First-principles data

When CsMn2F6 (space group Fd-3m) is calculated with r2SCAN, the calculated gap between filled and empty bands at the mesh's k-points, which can be wider than the band gap (0 if under 0.1 eV) is 0.00 eV.
We ran PBE on InAlO<sub>3</sub> (space group I4/mcm) and found that its density is 6.166 g/cm³, its mean distance to the nearest neighbour is 1.955 Å, its lattice constant a is 5.322 Å, its lattice constant c is 7.220 Å and its mean distance from the In site to its 4 nearest neighbours is 2.233 Å.
In experiments on Zr (Im-3m), the volume is 23.72 Å³/atom (diffraction). When β-Zr (space group Im-3m) is calculated with PBE, the volume is 22.8 Å³/atom.
We ran PBEsol on ordered Hg<sub>0.5</sub>Zn<sub>0.5</sub>Te (space group P3m1) (remark: doubtful: the gap is so narrow that the bands may be crossed or inverted) and found that its calculated smallest direct gap is 0.064 eV.
When SnO2 (space group P6222) (at 6 GPa) is calculated with PBE (remark: doubtful), the lattice constant c is 7.238 Å.
In the lab, FeSb (hexagonal, P63/mmc) shows a = 4.06 Å (X-ray diffraction) and a density of 8.05 g/cm³ (X-ray diffraction). When FeSb (iron monoantimonide) (space group P6<sub>3</sub>/mmc) (FM state) is calculated with PBEsol, the lattice constant a is 3.962 Å, the lattice constant c is 4.944 Å, the density is 8.777 g/cm³ and the mean distance to the nearest neighbour is 2.536 Å.
We ran PBEsol on TiCrCSi (space group R3m) and found that its volume is 11.6 Å³/atom.
In experiments on WSe2 (2H, P63/mmc), the C33 is 52.1 GPa (few layers, 300 K, Raman spectroscopy with linear chain analysis) and the C44 is 18.6 GPa (few layers, 300 K, Raman spectroscopy with linear chain analysis). When 2H-tungsten(IV) selenide is calculated with r²SCAN+rVV10, the elastic constant C33 is 47.73 GPa, the elastic constant C44 is 16.08 GPa and the Poisson's ratio (Hill average) is 0.205.
We ran PBE+D3(BJ) on AgAlNF (space group P3m1) and found that its volume is 15.6 Å³/atom.
When EuMn<sub>2</sub>CoGa<sub>2</sub> (space group P6/mmm) is calculated with PBE+U, the largest spin moment on one atom is 6.770 μB.
We ran PBE0 on ordered Ge<sub>0.75</sub>Si<sub>0.25</sub> (space group P-6m2) (+2% strain applied along the [0001] axis) and found that its calculated smallest direct gap is 1.599 eV.
Experiment gives unstrained WO3 (P21/c) a volume of 13.22 Å³/atom (diffraction). When cubic tungstia (-1.2% strain applied along the [111] axis) is calculated with r2SCAN, the volume is 13.8 Å³/atom.
We ran PBEsol on BaCaZrTiO<sub>6</sub> (space group F-43m) and found that its lowest optical phonon at the zone centre (negative if imaginary) is -163.8 cm⁻¹ and its mean electronic relative permittivity is 5.537.
When VCuI2F (space group P2/m) is calculated with HSEsol, the calculated band gap is 1.42 eV.
When RuNbO<sub>4</sub> (space group Cmmm) (sheared by +0.75% between the [100] and [010] axes) is calculated with PBE, the mean distance to the nearest neighbour is 2.014 Å, the shortest distance from O to its first shell of neighbours is 2.006 Å and the longest distance from O to its first shell of neighbours is 2.046 Å.
Measurements on Nb2O5 (amorphous) find a band gap of 3.4 eV. We ran PBEsol on B-Nb2O5 (space group C2/c) and found that its calculated band gap is 2.39 eV.
We ran HSE06@PBE on Be<sub>3</sub>CdO<sub>4</sub> (space group Pm) (ε<sub>biax</sub> = -1.5% in the (001) plane) and found that its calculated band gap is 3.29 eV.
We ran revPBE on Hg2SSe (space group Cm) (remark: doubtful: it includes the strain energy of another functional's geometry) and found that its energy relative to the Cm order is 1.251 meV/atom.
We ran MACE-MPA-0 (machine-learned potential) on La<sub>3</sub>RuAl<sub>2</sub>O<sub>9</sub> (space group P4/mmm) and found that its elastic constant C44 is 65.29 GPa, its Poisson's ratio (Hill average) is 0.319, its longitudinal speed of sound in a polycrystal is 6.805 km/s, its transverse speed of sound in a polycrystal is 3.507 km/s and its elastic Debye temperature is 516.3 K.
We ran r2SCAN on Zr2Cr2WRe (space group C2/m) and found that its volume is 16.5 Å³/atom.
When Pb<sub>2</sub>SnHfO<sub>6</sub> (space group R3m) (-3% strain applied along the [11-20] axis) is calculated with PBE (remark: doubtful), the hole mass (harmonic mean over directions) is 0.949 m_e.
We ran PBEsol on Li<sub>4</sub>MoCrO<sub>8</sub> (space group Amm2) (remark: doubtful) and found that its electron effective mass is 5.60 m_e.
We ran PBE on TaBiV<sub>2</sub>O<sub>10</sub> (space group Pm) (at 2 GPa) and found that its lattice constant a is 3.962 Å, its lattice constant b is 3.817 Å, its lattice constant c is 12.77 Å, its density is 5.603 g/cm³, its mean distance to the nearest neighbour is 1.832 Å and its shortest distance from Bi to its first shell of neighbours is 2.048 Å.
We ran PBE+D3(BJ) on InNbS4 (space group P-6m2) (+2.4% biaxial strain in the (0001) plane, other dimensions held) and found that its density of states within about 0.2 eV of the Fermi level is 1.159 states/eV per atom, its energy relative to the unstrained cell is 11.59 meV/atom and its mean in-plane stress, positive in tension is 3.430 GPa.